Compound, Space group, Case, Functional, Remark, Result, experimental value
Ho2IrCu, P21/m, -, DFT-r2SCAN, -, density 11.71 g/cm³; energy above competing phases -2 meV/atom; states at Fermi level 0.70 per eV per atom, -
Cu₂S, P4₃2₁2, -, DFT-HSE06, -, formation energy -0.28 eV/atom, Cu2S (orthorhombic): formation enthalpy -79.5 kJ/mol (298 K)
LuTa₃O₉, P2₁/m, -, r²SCAN+rVV10, -, net magnetic moment 0.00 μB/atom, -
Ba₄Nb₂O₉, P321, -, "HSE06, of the electrons alone, at long wavelengths", -, refractive index 1.902; birefringence 0.075, -
La2NiSb, Pnma, (101) surface, DFT-r2SCAN, -, surface energy 0.82 J/m2, -
V5InC2, Immm, -, DFT-r2SCAN, -, formation energy -0.34 eV/atom, -
eta6-Cu₅Sn₄, -, -, "Meep, on r²SCAN", -, wire-grid extinction ratio at 193 nm 9.5 dB; wire-grid transmittance at 193 nm 26 %, -
beta′-NbRu, -, -, DFT-r2SCAN, -, volume 15.8 Å³/atom, volume 15.88 Å³/atom (diffraction)
MgHgZn₂Se₄, I4̄2m, (102)-oriented surface, r²SCAN+rVV10, -, ionization energy 6.00 eV, -
trirutile Cr₂WO₆, -, -, r²SCAN+U, -, calculated least direct gap 2.01 eV, -
Cs4O, I41/amd, (321) surface, r²SCAN+rVV10, perhaps lowered by a distortion, surface energy 0.06 J/m2, -
ε-InSe, P-6m2, -, r²SCAN+rVV10, -, net magnetic moment 0.00 μB/atom, -
FeGeSbO₆, P4₂nm, -, "r²SCAN+U, with HSE06's ε∞", -, static dielectric constant 14.1, -
brookite TiO₂, Pbca, -, r²SCAN with independent particles and HSE06's gap, -, Abbe number 19.4; spread of the onset of absorption between polarisations 0.31 eV; electronic permittivity by independent particles 5.56; limiting solar efficiency of a film 500 nm thick 0.0 %; absorption coefficient at 589 nm 0.00 per μm, "TiO2 (rutile, P42/mnm): electronic permittivity 7.37 (weighted mean over directions)"
TaCo3Ga2, P-3m1, (01-12) surface, DFT-PBEsol, -, work function 4.75 eV, -
Co₂TiSi, Fm3̄m, -, "r²SCAN, Reuss's bound at 300 K", -, Reuss bulk modulus at 300 K by r2SCAN 209.4 GPa, -